Compound & Symmetry & System & measured & Theory & Volume per atom [Å3/atom] \\
\hline
HfZrSiGe & Pmmm & - & - & PBEsol & 17.9 \\
ferroelectric orthorhombic ZrO$_2$ & - & under biaxial strain of +2% in the (100) plane & unstrained ZrO2 (Pca21): volume = 11.28 Å³/atom (diffraction) & PBE & 11.9 \\
CoGe2 & Cmce & - & - & r2SCAN & 14.1 \\
GaSb & R-3m & - & - & PET-OMat-S (machine-learned potential) & 30.4 \\
ZrHfAl$_4$C$_5$ & R3m & - & - & MACE-MPA-0 (machine-learned potential) & 12.1 \\
ordered W$_{0.5}$Mo$_{0.5}$ & Cmmm & under biaxial strain of +1.5% in the (010) plane & - & PBE & 16.2 \\
Li$_6$SiWS$_8$ & P$\bar{4}$2m & - & - & PBE & 27.3 \\
wurtzite BeSe & - & - & - & LDA & 16.3 \\
AlCuAg & P3m1 & - & - & LDA & 14.2 \\
LaBa$_2$SbO$_6$ & R$\bar{3}$ & under biaxial strain of -1% in the (0001) plane & - & PBE & 16.4 \\
Nb$_2$Sc$_2$CN$_3$ & R$\bar{3}$m & under biaxial strain of -1% in the (0001) plane & - & PET-MAD-S 1.6 (machine-learned potential) & 11.2 \\
SnZnH$_6$ & R$\bar{3}$m & under 20 GPa & - & PBEsol & 6.6 \\
MnCo$_3$Fe$_4$ & P4/mmm & - & - & AM05 & 10.9 \\
Zn$_{13}$Fe & C2/m & under biaxial strain of -1% in the (001) plane & unstrained Zn13Fe (C2/m): volume = 14.66 Å³/atom (293 K, diffraction) & PBE & 14.5 \\
InGa3N4 & Cm & +1% biaxial strain in the (100) plane & - & CHGNet 0.3.0 (machine-learned potential) & 12.8 \\
AgHgPd$_2$ & C2/m & under biaxial strain of -2% in the (010) plane & - & r2SCAN & 16.7 \\